Calculations on CsAu (Pm-3m) (-2.4% uniaxial strain along [001]) with MACE-MPA-0 (machine-learned potential) yield an atomic volume of 41.6 Å^3/atom. In experiments on unstrained CsAu (Pm-3m), the volume is 38.60 Å³/atom (293 K, diffraction). With r²SCAN, we obtain for ZnHg2Se3 (P3m1, no. 156) a D_calc of 7.144 g/cm³, an average nearest-neighbor distance of 2.563 Å, a length of lattice vector a of 4.239 Å, a c of 10.51 Å and a ⟨d⟩ from the Se site to its 4 NNs of 2.610 Å. Calculations on NbTaGe (P3m1, no. 156) with r²SCAN yield a direction-averaged resistivity scaling figure of merit (ρ_0λ) of 15.51 10⁻¹⁶ Ω m², a (ρλ)_ab of 14.51 10⁻¹⁶ Ω m², a ρλ product along [001] of 17.98 10⁻¹⁶ Ω m², a ν_H of 0.396, a longitudinal wave velocity of the polycrystalline aggregate of 4.480 km/s and an isotropic aggregate V_S of 1.857 km/s. Calculations on Li2CP2 (I4/mmm) with WC yield an E_form of 0.08 eV per atom. Calculations on ZrTiSi (R3m) with r²SCAN yield a D_calc of 4.726 g/cm³, an average nearest-neighbor distance of 2.524 Å, a length of lattice vector a of 3.696 Å, a c of 14.90 Å and a ⟨d⟩ from the Si site to its 6 NNs of 2.554 Å. With PBE, we obtain for Sc2BAlN4 (R3m, no. 160) an E_form of -0.82 eV per atom. With PBEsol+D3(BJ), we obtain for ZnSiN2 (R3m) an effective mass of electrons of 0.22 m_e. Calculations on pyrite-type RhSe2 (on the lattice of OsSe2) with HSE03 yield a theoretical energy gap of 0.00 eV. As measured, RhSe2 (IrSe2 structure, Pnma) has an optical gap of 0.6 eV (polycrystal, n-type). Calculations on B1 CaS (+1.6% biaxial strain in the (001) plane) with LDA yield a theoretical direct gap E_g,dir of 2.904 eV. When unstrained CaS (NaCl structure, Fm-3m) is measured, the smallest direct gap is 5.34 eV (2 K, at X). Calculations on BP (P-6m2, no. 187) with WC yield an E_form of 0.81 eV per atom. Experiment gives BP (F-43m) a formation enthalpy of -115.5 kJ/mol (298 K, fluorine combustion calorimetry). With HSE06@PBE, we obtain for antifluorite Rb2Se (+1.5% biaxial strain in the (001) plane) a theoretical direct gap E_g,dir of 2.878 eV. Calculations on β-BeO with PBE+D3(BJ) yield an atomic volume of 7.1 Å^3/atom. Experiment gives it a volume of 6.97 Å³/atom (diffraction).